Calculated properties

formula  space group  system  theory  remark  result  expt.
LiFeS2  No. 12  biaxially strained by -1.5% in the (001) plane  PET-OMat-S (machine-learned potential)  -  energy relative to the unstrained cell 4.148 meV/atom; mean in-plane stress, positive in tension -3.155 GPa  -
delta-TiN  -  (110) in-plane biaxial strain of +2%, no out-of-plane cell relaxation  PBEsol  -  density of states within about 0.2 eV of the Fermi level 0.427 states/eV per atom; mean Fermi velocity 6.966 10⁵ m/s; energy relative to the unstrained cell 15.74 meV/atom; mean in-plane stress, positive in tension 13.22 GPa  -
SiC  P-6m2  -  PW91  -  volume 9.2 Å³ per atom  SiC (R3m): volume 10.33 Å³/atom (diffraction)
Ru3Ni  Immm  -  LDA  -  density of states within about 0.2 eV of the Fermi level 1.117 states/eV per atom; mean Fermi velocity 3.463 10⁵ m/s  -
KTlH4N2  Pm  -  PBEsol  -  hole mass (harmonic mean over directions) 0.529 m_e  -
Cu2ZnGeSe4  I-4  -  PET-OMat-S+D3(BJ) (machine-learned potential)  -  formation energy -0.31 eV per atom  -
Pt  No. 225  -  AM05  -  density of states within about 0.2 eV of the Fermi level 1.766 states/eV per atom; mean Fermi velocity 4.369 10⁵ m/s  -
Mg2STe  P3m1  -1% biaxial strain in the (11-20) plane  PBEsol  -  energy relative to the unstrained cell 1.141 meV/atom; mean in-plane stress, positive in tension -0.578 GPa  -
Bi2RuFeO6  No. 12  at p = 4.5 GPa  HSE03  -  theoretical band gap 0.00 eV  -
RbInH4  No. 119  -  HSE06@PBE  -  theoretical band gap 4.40 eV  -
GaAl2BAs4  No. 8  -  PBE  -  mean distance from the As site to its first shell of neighbours 2.365 Å  -
4H-ZnS  P63mc  -  Stillinger-Weber (force field)  without LO-TO splitting  highest zone-center phonon 474 cm⁻¹  ZnS (F-43m): highest zone-centre phonon 278 cm⁻¹ (at 16 K, by Raman scattering)
CuBi  No. 194  -  LDA  -  density of states within about 0.2 eV of the Fermi level 0.389 states/eV per atom; mean Fermi velocity 9.065 10⁵ m/s  -
BaSrBi  No. 44  biaxially strained by -1.2% in the (100) plane  PBE  -  energy relative to the unstrained cell 2.711 meV/atom; mean in-plane stress, positive in tension -0.756 GPa  -
LuSH  No. 129  -  HSE06  -  theoretical smallest direct gap 1.253 eV  -
NaCuBr2  No. 166  -  r2SCAN  -  formation energy -1.06 eV per atom  -
InAu2PbSn2  R3m  -  MACE-MPA-0 (machine-learned potential)  -  lowest optical phonon at the zone centre (negative if imaginary) 32.31 cm⁻¹  -
BaHfS3  No. 140  -  PBE  -  volume 24.7 Å³ per atom  -
Sc6FeSb2  P-62m  -1% biaxial strain in the (0001) plane  r²SCAN+rVV10  -  density of states within about 0.2 eV of the Fermi level 0.887 states/eV per atom  -
Mo3VS2Te6  No. 25  biaxially strained by -3% in the (010) plane  rev-vdW-DF2  doubtful  density of states within about 0.4 eV of the Fermi level 0.334 states/eV per atom; energy relative to the unstrained cell 20.59 meV/atom  -
ordered ZrGe0.5Si1.5  No. 12  -  rSCAN  -  density of states within about 0.4 eV of the Fermi level 0.242 states/eV per atom  -
CoNiSi4  No. 12  -  LDA  -  density of states within about 0.4 eV of the Fermi level 0.179 states/eV per atom  -
Ru3Ir  Pmm2  -  rev-vdW-DF2  -  theoretical band gap 0.00 eV  -
LiPt6Mg  No. 123  -  PBEsol  -  density 17.26 g/cm³; mean distance to the nearest neighbour 2.711 Å; lattice constant a 3.872 Å; lattice constant c 7.712 Å; mean distance from the Mg site to its 12 nearest neighbours 2.755 Å  -
Li4TaBiV2O12  No. 146  biaxially strained by +1.6% in the (0001) plane  MACE-MPA-0 (machine-learned potential)  -  volume 10.8 Å³ per atom  -
Li2Mg4CoAu  No. 166  [0001] axis strained uniaxially by +1.2%  PBEsol  -  lattice constant a 4.506 Å; lattice constant c 22.48 Å; density 4.625 g/cm³; mean distance to the nearest neighbour 2.723 Å; shortest distance from Li to its first shell of neighbours 2.723 Å; longest distance from Li to its first shell of neighbours 3.216 Å  -
GeBi2Te4  -  free-standing 2D crystal, +0.5% in-plane biaxial strain  PBEsol  without LO-TO splitting  highest zone-center phonon 179 cm⁻¹  -
Zr2TiSiO8  No. 82  -  PBEsol  doubtful: it includes the strain energy of another functional's geometry  formation energy -3.28 eV per atom  -
Ni3In2Bi2  No. 12  biaxially strained by +2.4% in the (010) plane  PBEsol  -  lattice constant a 12.86 Å; lattice constant b 4.034 Å; lattice constant c 5.507 Å; density 10.07 g/cm³; mean distance to the nearest neighbour 2.610 Å; shortest distance from Ni to its first shell of neighbours 2.580 Å  -
YGaAl2N4  No. 156  in the InGaAl2N4 lattice  HSE03  -  theoretical band gap 2.91 eV  -
Sn2TiSiO8  No. 35  -  rigid-ion Morse (force field)  -  bulk modulus 236 GPa  -
TiMo2  No. 139  -  PBEsol  -  lowest optical phonon at the zone centre (negative if imaginary) 225.9 cm⁻¹  -